Simulation summary

Crystal & Space group & System & Theory & Remark & Result & experiment \\
\hline
Cu5Au & C2/m & - & PBEsol & - & density of states N(E) averaged over approximately E_F ± 0.2 eV 0.298 states/eV per atom & - \\
Hf4AsGaN2 & P-6m2, No. 187 & - & r2SCAN+SOC & - & volume 15.3 Å^3/atom & - \\
SrCaAl4O8 & Pm & - & r2SCAN+rVV10 & doubtful & m_h* (harmonic average over directions) 1.049 m₀ & - \\
BaGaAlS4 & P4/nbm, No. 125 & - & r2SCAN & - & volume 26.0 Å^3/atom & - \\
NaCl-type InTe & - & - & PBEsol & - & volume 29.2 Å^3/atom & volume = 29.22 Å³/atom (diffraction) \\
Ta2TiC3 & P4/nmm, No. 129 & - & r2SCAN+SOC & - & ΔH_f -0.87 eV atom⁻¹ & - \\
Au4In3 & I4/mmm, No. 139 & - & HSE06 & - & computed band gap 0.00 eV & - \\
MgAg2PbSe4 & I-42m, No. 121 & - & r2SCAN & - & ΔH_f -0.49 eV atom⁻¹ & - \\
B3N2As & I-4m2, No. 119 & uniaxially strained by +2.25% along [110] & DD-r2SCANH & - & computed band gap 1.90 eV & - \\
TiRhCuGa & F-43m, No. 216 & - & r2SCAN & - & volume 13.8 Å^3/atom & - \\
primitive-mixed CuAu Cu2ZnSnS4 & - & - & r2SCAN+SOC & - & structural energy difference relative to the I-4 form 3.46 meV/atom & - \\
Mg2SiO4 & Imma & - & SCAN0 & - & computed lowest direct band-gap energy E_dir 7.084 eV & Mg2SiO4 (forsterite, Pnma): band gap = 8.4 eV (single crystal) \\